Calculated properties

PBE gives the (10-10) facet of WZ AlAs (10.4-Å-thick slab) an electron affinity of 3.81 eV. Measurements on AlAs (F-43m) find an electron affinity of 3.5 eV (approximate value).
PBE gives the (010) surface of TaW2CN2 (Amm2) (8.8 Å film) a surface formation energy of 2.43 J/m^2.
PBEsol gives the (100) facet of WP2 (C2/m, no. 12) (7.4-Å-thick slab) a WF of 4.75 eV.
PBE gives Si5Ge3Sn2 (R3m, no. 160) an a-axis length of 4.091 Å and a c of 50.22 Å.
PBEsol gives FeSe (P4/nmm) (remark: doubtful) a calculated energy band gap of 0.00 eV.
PBEsol predicts that hexagonal WO3 (P6/mmm, no. 191) has an average volume per atom of 15.1 Å^3/atom. Measurements on it find a volume of 14.99 Å³/atom (diffraction).
PBE predicts that the (11-20) facet of TaC (P6_3mc, no. 186) (3.4-Å-thick slab) has an avg. NN distance rNN of 2.015 Å, a separation of the film's two opposite outermost atomic planes of 1.951 Å and a shortest interatomic distance d_min of 1.995 Å.
SevenNet-0 (machine-learned potential) gives EuF2 (Fm-3m, no. 225) an average volume per atom of 16.8 Å^3/atom. Experiment gives it a volume of 16.23 Å³/atom (diffraction).
PBE predicts that Hf2SiGeO8 (Immm) has a calculated energy band gap of 1.51 eV.
MACE-MPA-0 (machine-learned potential) predicts that the (10-10) facet of NbC (P6_3/mmc, no. 194) (10.8-Å-thick slab) has a surface formation energy of 2.29 J/m^2. Experiment gives NbC (Fm-3m) a mean surface energy of 2.35 J/m².
PBEsol gives GeSi2C2Sn (Imm2, no. 44) an average volume per atom of 14.7 Å^3/atom.
HSEsol gives InGa2AlAs4 (R3m) a calculated max. energy gap near EF of 0.679 eV and a calculated energy separation between the highest filled and lowest empty states of 0.679 eV.
PBE+D3(BJ) predicts that ZrTiSeS5 (Pm, no. 6) has an average volume per atom of 19.5 Å^3/atom.
PBE predicts that the (001) surface of PtCu2Al2 (C2/m) (17.8 Å film) has a surface formation energy of 1.45 J/m^2.
PBE predicts that GaB2As3 (Imm2, no. 44) has a calculated max. energy gap near EF of 0.510 eV and a calculated energy separation between the highest filled and lowest empty states of 0.510 eV.
r2SCAN predicts that LiInTe2 (P3m1, no. 156) has a me* of 0.11 m0.
PBE gives the (11-20) facet of GeSi3 (R3m, no. 160) (7.8 Å film with H-terminated surfaces) an electron affinity of 3.45 eV.
LDA predicts that a neutral oxygen vacancy (V_O) (site 2 of 8) in Zn2InAl3O8 (Cm, no. 8) (28-atom supercell, referenced to the pure elements) (remark: doubtful: it includes the strain energy of another functional's geometry) has an E_f of 5.37 eV.
LDA gives Sn3PbSe2Te2 (I4/mmm, no. 139) a bulk modulus K of 52 GPa.
SevenNet-0 (machine-learned potential) predicts that a neutral C vacancy in Hf2ZrCN2 (I4/mmm) (30-atom cell, from the pure elements) has an E_f of 1.56 eV.
vdW-DF-C09 gives Li2PdIn (F-43m) (remark: doubtful) an average DOS within approximately ±0.4 eV of the Fermi level of 0.370 states/eV per atom.
PBE predicts that the (11-20) facet of Al2NP (P3m1, no. 156) (3.5-Å-thick slab) has an ionisation energy of 5.73 eV.
PBEsol predicts that ScAlN2 (Cm, no. 8) (remark: doubtful: it includes the strain energy of another functional's geometry) has a formation energy from the elements of -1.80 eV atom⁻¹.
PBE0@PBE gives the (001) facet of SnS2 (Fd-3m, no. 227) (5.3-Å-thick slab) an electron affinity of 4.21 eV. When SnS2 (2H polytype, hexagonal layered, P-3m1) is measured, the electron affinity is 4.16 eV (single crystal, (001) face, 300 K, IPES and XPS secondary electron cut-off).
PBEsol gives a (0001) thin film of CrSn2 (approximately 7 Å thick, with Mo on the outermost Cr sites) a WF of 4.37 eV.
revTPSS predicts that Cs4TeSe5 (Cm, no. 8) (remark: doubtful: it includes the strain energy of another functional's geometry) has a ΔH_mix relative to Cs2Te3 (Cc) and Cs2Se3 (Cc) of -25.94 meV/atom.
r2SCAN predicts that LaLu5Sc2O12 (Cm, no. 8) has an avg. distance from Sc to its 4 NNs of 2.048 Å.
PBEsol gives the (10-10) facet of MgS (P6_3mc, no. 186) (6.9-Å-thick slab) an electron affinity of 2.92 eV.
rev-vdW-DF2 gives Hf2ZrSe5Te (P3m1) an average DOS within approximately ±0.4 eV of the Fermi level of 0.141 states/eV per atom.
LDA gives TiSnPt2S2Se6 (Cm, no. 8) an average volume per atom of 20.8 Å^3/atom.
revPBE+D3(BJ) gives a two-dimensional (2D) nanosheet of BiSbTe3 (P2/m, no. 10) (1 ML) an ionisation energy of 5.07 eV.
LDA gives cadmium replacing aluminum (Cd_Al) in GaAlNAs (P3m1, no. 156) (1 in every 9, with -1% equibiaxial strain parallel to (0001) in the ordered crystal's frame) an average DOS within approximately ±0.4 eV of the Fermi level of 0.159 states/eV per atom.